First-principles data

## KInAs (#12)
hybrid DFT (HSE06) results
average distance d_avg from K to the 4 nearest atoms: 3.355 Å

## MgAlGaSe4 (#16), (3+3) SL
DFT (r2SCAN) results
theoretical E_gap: 2.07 eV

## HfTiV6 (P21/m), 2 + 2 superlattice
HISS results
V/N: 14.8 Å³/atom

## AlB2-type TiB2 (#191)
PET-MAD-S 1.6 (machine-learned potential) results
V/N: 8.5 Å³/atom
measured: volume 8.59 Å³/atom (diffraction)

## Ta2MoWN2 (P21/m), 2 + 2 superlattice
mBEEF results
DOS within ~0.4 eV of EF: 0.262 states/eV per atom

## NiPtGe4 (#18), (2+2) SL
hybrid DFT (HSE06) results
enthalpy of formation: -0.27 eV/atom

## Li2MnBr2Cl2 (Pmm2), 2 + 2 superlattice
DFT (r2SCAN) results
electron band mass: 1.75 m₀

## TiMoCN (P-3m1)
DFT-PBEsol results
ρ: 7.028 g/cc
average nearest-neighbour interatomic distance: 2.163 Å
a-axis length: 2.891 Å
c: 11.09 Å
average distance d_avg from Ti to the 6 nearest atoms: 2.173 Å

## MnCu4ZnGa2 (P4/mmm)
DFT-PBEsol results
enthalpy of formation: -0.06 eV/atom

## AgCuCdSnS4 (#82)
hybrid DFT (HSE06) results
theoretical E_gap: 1.17 eV

## Zr2Ir4SnSi (#38), (1+1) SL
PET-OMAD-S (machine-learned potential) results
GH: 49.85 GPa
Young's modulus (Voigt–Reuss–Hill average): 138.0 GPa
maximum zone-centre phonon frequency ω_max of the modelled cell: 339.1 cm^-1
Poisson's ratio from the Hill-averaged bulk and shear moduli: 0.384
vL (polycrystal): 4.379 km/s
vt (polycrystal): 1.901 km/s

## Ga3P2As (#119)
DFT (r2SCAN) results
remark: doubtful
electron band mass: 0.31 m₀

## LiPdAu (#74), (1+1) SL
DFT (LDA) results
remark: doubtful: it includes the strain energy of another functional's geometry
enthalpy of formation: -0.27 eV/atom

## BaAgS2 (#63)
PET-MAD-S 1.6 (machine-learned potential) results
V/N: 26.6 Å³/atom

## SrFeCoP2 (I-4m2)
SOGGA results
enthalpy of formation: -0.92 eV/atom

## linzhiite (FeSi2)
DFT-PBEsol results
V/N: 12.2 Å³/atom
measured: volume 12.88 Å³/atom (diffraction)

## SrLiP (#187)
hybrid DFT (HSE06) results
theoretical E_gap: 1.44 eV

## Hf3N (#167)
DFT-PBEsol results
DOS within ~0.4 eV of EF: 0.661 states/eV per atom

## Cu4Ge2Se3S3 (#25), (2+2) SL
vdW-DF results
DOS within ~0.4 eV of EF: 0.166 states/eV per atom

## HfNbMn2 (#123)
OFR2 results
R at 589 nm: 59.06 %
refractive index at 589 nm: 4.820
imaginary part of the refractive index at 589 nm: 3.636
refractive index at 193 nm: 1.019
imaginary part of the refractive index at 193 nm: 2.868

## MgAs2 (#98)
DFT-PBEsol results
electron band mass: 0.12 m₀

## Hf2Zr2C2SeS (#156), (2+2) SL
PET-OMAD-S (machine-learned potential) results
V/N: 15.2 Å³/atom

## BaFeCoP2 (#119)
MACE-MPA-0 (machine-learned potential) results
enthalpy of formation: -0.83 eV/atom

## Ca2Pd4SnGeSi2 (#99), (1+1) SL
HISS results
DOS within ~0.4 eV of EF: 0.368 states/eV per atom